crystal & space group & case & theory & remark & result & lab value \\
\hline
rhombohedral antimony & R-3m, rhombohedral & - & PET-OMAD-S (machine-learned potential) & - & volume 30 Å³/atom & volume 29.99 Å³/atom (78 K, diffraction) \\
WSiGe & Cmmm, orthorhombic & (010) facet, 8.0 Å thin film & r2SCAN & - & work function 4.5 eV & - \\
VNiSi & F-43m, cubic & titanium atom occupying a vanadium lattice site, 1 out of 8 & PBE & doubtful & density of states within about 0.4 eV of the Fermi level 0.895 states/eV per atom; spin polarisation near the Fermi level 66.37 % & - \\
ZrNbCN & R3m & (11-20) surface, 9.6 Å film & r2SCAN & doubtful & density of states within about 0.2 eV of the Fermi level 0.263 states/eV per atom & - \\
SnGe5 & P3m1, trigonal & neutral tin-site vacancy, simulation box of 24 atoms & PBE & - & density of states within about 0.4 eV of the Fermi level 0.260 states/eV per atom & - \\
NiAl2 & I4/mmm, tetragonal & germanium atom occupying an aluminum lattice site, 1 out of 18 & rev-vdW-DF2 & - & density of states within about 0.4 eV of the Fermi level 0.287 states/eV per atom & - \\
YSc2GaN4 & R3m & neutral Sc-on-Y antisite, 32-atom cell, from the pure elements & PBE & - & formation energy -0.6 eV & - \\
HfZrS2Se2 & C2, monoclinic & - & LDA & doubtful & hole mass (harmonic mean over directions) 1.387 m_e & - \\